Simulation summary

C15 ZrMo₂ (under biaxial strain of +1.6% in the (001) plane) was studied in DFT (LDA), where its calculated band gap equals 0.00 eV. In the lab, unstrained ZrMo2 (Laves, Fd-3m) shows a band gap of 0 eV (a metal, no gap).
Within PET-MAD-S 1.6 (machine-learned potential), SiGe₇ (No. 215) is found to have a volume of 22.5 Å³/atom.
MnLaYO₄ (No. 107) (in the unit cell of MgLaYO₄) was studied in DFT-PBE, where its density of states within about 0.2 eV of the Fermi level equals 0.382 states/eV per atom, its spin polarisation near the Fermi level equals -54.91 % and its largest spin moment on one atom equals 3.445 μB.
Within DFT-PBE, Mg₃ZnO₄ (No. 12) (under biaxial strain of +0.5% in the (001) plane) is found to have an energy relative to the unstrained cell of 0.377 meV/atom and a mean in-plane stress, positive in tension of 1.486 GPa.
NaSbSe₂ (No. 166) (in the unit cell of NaAsSe₂) was studied in SevenNet-l3i5+D3(BJ) (machine-learned potential), where its elastic constant C44 equals 31.86 GPa, its Poisson's ratio (Hill average) equals 0.344, its longitudinal speed of sound in a polycrystal equals 4.186 km/s, its transverse speed of sound in a polycrystal equals 2.042 km/s and its elastic Debye temperature equals 241.2 K.
Within DFT-PBEsol, vacancy-ordered double perovskite cesium tellurium chloride is found to have a calculated smallest direct gap of 2.858 eV.
Within rev-vdW-DF2, SnGeSSe (Pmc21) (+0.5% uniaxial strain along [001]) is found to have a volume of 24.0 Å³/atom.
Within DFT (LDA), a sheet of VZrSe4 (+1.2% biaxial strain in its plane) is found to have a net magnetic moment of 0.18 μB/atom.
Fe₃Pt₂Ni₃ (No. 99) was studied in DFT-r2SCAN, where its net magnetic moment equals 1.47 μB/atom.
PbCaTa₂O₆ (No. 123) (P = 8 GPa) was studied in DFT-PBEsol, where its lattice constant a equals 3.958 Å, its lattice constant c equals 7.940 Å, its density equals 9.415 g/cm³, its mean distance to the nearest neighbour equals 2.131 Å and its mean distance from the Ta site to its 6 nearest neighbours equals 1.982 Å.
Within DFT-PBE, PbVO₂Se (No. 123) (in the unit cell of PbZrO₂Se) is found to have a mean distance to the nearest neighbour of 2.397 Å and a mean distance from the V site to its 4 nearest neighbours of 2.088 Å.
Within HSE06@PBE, In₂NBr (No. 160) (P = 4 GPa) is found to have a calculated smallest direct gap of 1.692 eV.
GaAlInN₃ (No. 156) was studied in DFT-PBEsol, where its density equals 6.961 g/cm³, its mean distance to the nearest neighbour equals 2.124 Å, its lattice constant a equals 3.046 Å, its lattice constant c equals 7.530 Å and its mean distance from the Ga site to its 6 nearest neighbours equals 2.131 Å.
ZrFe₆Ge₆ (No. 191) (magnetic ordering: ferromagnetic) was studied in DFT (LDA), where its net magnetic moment equals 0.77 μB/atom.
Within DFT-PBEsol, LiBiHfTiO₆ (No. 216) (remark: doubtful) is found to have a hole mass (harmonic mean over directions) of 1.609 m_e.
Within optB86b-vdW, ZrTiSi2 (P2/m) is found to have a formation energy of -0.56 eV/atom.
Within DFT-PBE, indium antimonide (No. 59) (ε_[100] = -0.75%, uniaxial) is found to have a longest distance from Sb to its first shell of neighbours of 3.290 Å.
Within DFT-PBE, BeCd2HgS4 (Pm) is found to have a lowest optical phonon at the zone centre (negative if imaginary) of 29.84 cm⁻¹.
Cd₂SeTe (No. 115) was studied in DFT-PBEsol, where its calculated band gap equals 0.40 eV.
Within DFT-PBE, MnCuV₂O₇ (No. 5) is found to have a formation energy of -1.93 eV/atom.
Fe₅Pt₂Ni₃ (No. 123) (under biaxial strain of +1% in the (001) plane) was studied in WC, where its density of states within about 0.2 eV of the Fermi level equals 0.757 states/eV per atom, its spin polarisation near the Fermi level equals -50.12 % and its largest spin moment on one atom equals 2.767 μB.
Within SevenNet-l3i5+D3(BJ) (machine-learned potential), InGaSe₂ (No. 160) (ε_[112̄0] = +2.4%, uniaxial) is found to have a volume of 27.1 Å³/atom.
Within rSCAN, indium monosulfide (No. 186) (remark: doubtful: it includes the strain energy of another functional's geometry) is found to have an energy relative to the Pnnm structure of 308.7 meV/atom.
Within PET-OMat-S (machine-learned potential), cubic BaZrO3 (Pm-3m) is found to have a shear modulus (Hill average) of 91.49 GPa, a Young's modulus (Hill average) of 227.6 GPa, an elastic constant C11 of 284.5 GPa, an elastic constant C12 of 79.57 GPa, an elastic constant C44 of 84.83 GPa and a Poisson's ratio (Hill average) of 0.243. Experiment gives it a shear modulus of 97.2 GPa (polycrystal, 96% dense, 298 K), a Young's modulus of 243 GPa and a Poisson's ratio of 0.237 (polycrystal, 96% dense, 298 K).
Within MACE-MPA-0 (machine-learned potential), CdCuO2 (R3m) (+0.5% uniaxial strain along [0001]) is found to have an energy relative to the unstrained cell of 0.137 meV/atom and a uniaxial stress, positive in tension of 0.619 GPa.
A 2D form of H₃OCl was studied in WC, where its calculated band gap equals 7.14 eV.
Within DFT-PBEsol, In₃GaP₄ (No. 215) is found to have a lattice constant a of 5.762 Å, a density of 4.670 g/cm³ and a mean distance to the nearest neighbour of 2.441 Å.
MnCoNi₂ (No. 47) (under biaxial strain of +0.5% in the (010) plane) was studied in DFT-PBEsol, where its lattice constant a equals 2.474 Å, its lattice constant b equals 3.487 Å, its lattice constant c equals 4.964 Å, its density equals 8.970 g/cm³, its mean distance to the nearest neighbour equals 2.446 Å and its shortest distance from Ni to its first shell of neighbours equals 2.426 Å.
rock-salt tin(II) telluride (No. 225) (under biaxial strain of -1% in the (001) plane) was studied in DFT-PBEsol, where its lowest optical phonon at the zone centre (negative if imaginary) equals 37.09 cm⁻¹.
Within DFT-PBE, 2H-silicon carbide (No. 186) (under biaxial strain of +1% in the (0001) plane) (remark: without LO-TO splitting) is found to have a highest zone-center phonon frequency of 809 cm-1. When unstrained SiC (3C (zinc blende), F-43m) is measured, the highest zone-centre phonon is 797.5 cm⁻¹ (292 K, FTIR reflectance).
Within DFT-PBEsol, ZrPt₂NiSi₄ (No. 6) is found to have a density of states within about 0.2 eV of the Fermi level of 0.534 states/eV per atom.
Within DFT-PBEsol, Ni2GeO4 (Fd-3m) (+1.6% biaxial strain in the (001) plane) (remark: doubtful) is found to have a mean electron effective mass of 0.69 m_e.